Calculated properties

## Al₂AgTlF₈ [I4/mmm, No. 139]
SevenNet-l3i5 (machine-learned potential) results
volume: 14.1 Å3/atom

## theta-Al2O3 [C2/m]
rigid-ion Morse (force field) results
volume: 8.9 Å3/atom
measured: volume = 9.37 Å³/atom (diffraction)